1. AsNa3 (#225): r2SCAN atomic volume 22.2 Å³/atom; vs measured: AsNa3 (P63/mmc): volume 25.17 Å³/atom (diffraction)
2. MoNbSi8Ti2Zr4 (#8), ε_[010] = -0.8%, uniaxial: PET-OMat-S (machine-learned potential) atomic volume 16.3 Å³/atom
3. SiSb2 (Pa-3): PET-OMAD-S (machine-learned potential) atomic volume 24.3 Å³/atom
4. γ-P3N5 (Imm2), -2.4% biaxial strain in the (001) plane: PBEsol+D3(BJ) atomic volume 8.7 Å³/atom; vs measured: unstrained P3N5 (Imm2): volume 9.25 Å³/atom (diffraction)
5. Cd6SeTe6Zn (#8): r2SCAN atomic volume 33.3 Å³/atom
6. 1T-PtSe2 (P-3m1), at 1 GPa: PBE+D3(BJ) atomic volume 19.4 Å³/atom; vs measured: PtSe2 (P-3m1) at ambient pressure: volume 20.18 Å³/atom (diffraction)
7. In7Pt3 (#229): r2SCAN atomic volume 21.5 Å³/atom; vs measured: volume 20.95 Å³/atom (293 K, diffraction)
8. AlGa2Sb3 (#156): LDA atomic volume 28.0 Å³/atom
9. B2LaO6Sc (#148): PBEsol atomic volume 11.7 Å³/atom
10. Mo2P4TaW (#8), +1% (100) biaxial strain: SevenNet-0 (machine-learned potential) atomic volume 15.0 Å³/atom
11. Au (#225): AM05 atomic volume 17.2 Å³/atom; vs measured: volume 16.88 Å³/atom (293 K, diffraction)
12. ordered YSc0.5In0.25Ga0.25N2 (#6): PBE atomic volume 13.1 Å³/atom
13. HfO4Si (#109), at 15 gigapascals: LDA atomic volume 9.5 Å³/atom; vs measured: HfO4Si (I41/amd) at ambient pressure: volume 10.73 Å³/atom (diffraction)
14. CuO6Sn5 (#6): PBE+D3(BJ) atomic volume 17.2 Å³/atom
15. AlAsBN (#187), -0.5% (0001) biaxial strain: PBE+D3 atomic volume 15.6 Å³/atom
16. HfMgO6Sc2 (#148), at 3 gigapascals: PET-OMat-S (machine-learned potential) atomic volume 12.1 Å³/atom